When FeCdMg6O8 (space group P4/mmm, no. 123) (-0.5% (001) biaxial strain) is calculated with PBE, the calculated band gap is 0.00 eV.
We ran PBE on cubic Rb2S (at p = 1.5 GPa) and found that its calculated band gap is 2.13 eV.
When CdCuO2 (space group P4/nmm, no. 129) (at the lattice parameters of CuZnO2) is calculated with PBEsol, the calculated band gap is 0.00 eV.
We ran vdW-DF-cx on Bi2O3 (space group R-3c, no. 167) and found that its calculated band gap is 2.01 eV. Experimentally, Bi2O3 (phase not stated) has a band gap of 2.8 eV (n-type electrode).
We ran HSE06@PBE on Au3CsO2 (space group P-3m1, no. 164) (-1.5% (10-10) biaxial strain) and found that its calculated band gap is 2.79 eV.
We ran HSE06@PBE on GeSn2N4 (space group R3m) and found that its calculated band gap is 1.36 eV.
We ran SCAN on C11b AlCr2 (space group I4/mmm, no. 139) and found that its calculated band gap is 0.00 eV.
When Cs2O (space group R-3m, no. 166) (shear strain of +1.5% between the [0001] and [1-100] directions) is calculated with PBE0@PBE, the calculated band gap is 2.50 eV. In experiments on unstrained Cs2O (R-3m), the band gap is 2.0 eV (approximate).
When MoSTe (space group P-3m1) is calculated with HSE06, the calculated band gap is 0.43 eV.
When hexagonal ZnS is calculated with HSE06@PBE, the calculated band gap is 3.47 eV. In the lab, it shows a band gap of 3.91 eV (2H, 2 K, gap at Gamma).
We ran HSE06 on ScGe2SbSe5 (space group P3m1, no. 156) and found that its calculated band gap is 0.95 eV.
We ran WC on TaNb2B2 (space group P4/mbm) (+1.5% biaxial strain in the (001) plane) and found that its calculated band gap is 0.00 eV.
When ordered Sb2Se0.5Te2.5 (space group P1, no. 1) (+2% (100) biaxial strain) is calculated with HSE06@PBE, the calculated band gap is 0.44 eV.
When CuAu-ordered Ga2PAs (space group P-4m2) is calculated with GW (G₀W₀@LDA), the calculated band gap is 1.60 eV. As measured, GaP0.5As0.5 (alloy, F-43m) has a band gap of 2.05 eV.
When Rh3Si2 (space group P-3m1) (+2% biaxial strain in the (0001) plane, other dimensions held) is calculated with LAK, the calculated band gap is 0.00 eV.
When Na4NBr (space group P-6m2) (on the lattice of Na4NCl) is calculated with TPSS, the calculated band gap is 0.00 eV.
When AlGaLi2O4 (space group Pc, no. 7) (+3% (001) biaxial strain) is calculated with HSE06@PBE, the calculated band gap is 5.67 eV.
When Ga2PbO4 (space group Cc, no. 9) (-1.5% (001) biaxial strain) is calculated with PBE0@PBE, the calculated band gap is 5.49 eV.
We ran HSE06@PBE on CaC2-I (space group I4/mmm, no. 139) and found that its calculated band gap is 2.64 eV.
We ran r²SCAN on SbGaP2 (space group P3m1, no. 156) and found that its calculated band gap is 0.00 eV.
We ran r²SCAN on HgBa2GeO5 (space group Pmm2, no. 25) and found that its calculated band gap is 0.00 eV.
When TlScS2 (space group P6_3/mmc, no. 194) (+2.4% (10-10) biaxial strain) is calculated with PW91, the calculated band gap is 0.86 eV. As measured, unstrained TlScS2 (P63/mmc) has a band gap of 1.51 eV (optical).
We ran HSE06@PBE on ordered Hf0.5Zr0.5O2 (space group P-4m2, no. 115) (+2.4% equibiaxial strain in (001), other strain components zero) and found that its calculated band gap is 5.89 eV.
When InCsO2 (space group P6_3/mmc, no. 194) (at p = 16 GPa) is calculated with HSE06@PBE, the calculated band gap is 4.28 eV.
We ran r²SCAN on a 2D sheet of InBi2SbTe6 (biaxially strained in plane by +1.5%) and found that its calculated band gap is 0.57 eV.
When a 2D sheet of Na2H6SnS6 is calculated with HSE06@PBE, the calculated band gap is 3.83 eV.
When Ag3LiH4F8 (space group R-3m, no. 166) (at p = 6 GPa) is calculated with LDA, the calculated band gap is 1.52 eV.
When GaBNP (space group P3m1, no. 156) is calculated with PBEsol+D3, the calculated band gap is 0.00 eV.
We ran HSE06 on Al2YScN4 (space group Pm, no. 6) and found that its calculated band gap is 3.43 eV.
When SnZn3Se4 (space group P4/mmm) (on the lattice of SnZn3S4) is calculated with LAK, the calculated band gap is 0.00 eV.
We ran PBEsol on CdMgNF (space group P3m1, no. 156) (at p = 6 GPa) and found that its calculated band gap is 0.00 eV.
We ran AM05 on ordered Hf1.5Zr0.5N (space group Amm2, no. 38) (at p = 15 GPa) and found that its calculated band gap is 0.00 eV.